DFT results

PW91 run on HfTi2 (P-6m2), (11-20) surface, 9.3 Å film (remark: doubtful: it includes the strain energy of another functional's geometry) finished: surface energy = 1.99 J m-2
DFT (PBE) run on Al₄BAs₅ (Cm, no. 8), neutral arsenic vacancy (VAs) (site 3 of 5), 30 atoms per supercell finished: calculated gap between the highest occupied and lowest unoccupied levels = 0.000 eV
DFT-LDA run on antifluorite potassium selenide(111) slab, 17.2-Å-thick slab finished: electron affinity (EA) = 1.57 eV
DFT (PBEsol) run on triclinic Al₁₁Mn₄ finished: a-axis length = 4.985 Å, b-axis length = 5.002 Å, length of lattice vector c = 8.695 Å; vs measured: a = 5.088, b = 8.844, c = 5.056 Å (single crystal, 295 K, single-crystal XRD, on the paper's own axes)
optB86b-vdW run on 4H-SnS2 (P63mc) finished: atomic volume = 23.1 Å³/atom
vdW-DF-cx run on Ir₃WO₈ (Cmmm, no. 65) finished: mean density of states in a window of roughly ±0.4 eV centred on EF = 0.430 states/eV per atom
r2SCAN meta-GGA run on NaCl-type lithium hydride(110) slab, 5.7-Å-thick slab finished: electron affinity (EA) = 0.82 eV
r2SCAN meta-GGA run on NiRu(110) slab (P4/mmm, no. 123), 5.4-Å-thick slab finished: mean density of states in a window of roughly ±0.2 eV centred on EF = 1.506 states/eV per atom
DFT (PBE) run on Fe₂P (diiron phosphide) (P4/nmm, no. 129), manganese-for-iron substitution (MnFe) (13-fold site), 12.5% Mn doping finished: a-axis length = 3.461 Å, length of lattice vector c = 5.760 Å, avg. dopant–NN distance = 2.237 Å, ΔV_atom/V_atom = 0.732 %
PBE+D3(BJ) run on BiSb3Se3Te3 (Cm), sheet, 2 layers finished: nearest-neighbor distance averaged over all atoms = 2.872 Å, z_max − z_min of the atomic positions = 17.23 Å, avg. interlayer spacing = 9.810 Å
PW91 run on SnZn₂SiN₄ (Pc, no. 7) finished: atomic volume = 12.2 Å³/atom
DFT-LDA run on rocksalt indium(III) nitride(001) slab, 9.3-Å-thick slab (remark: doubtful) finished: work function = 4.58 eV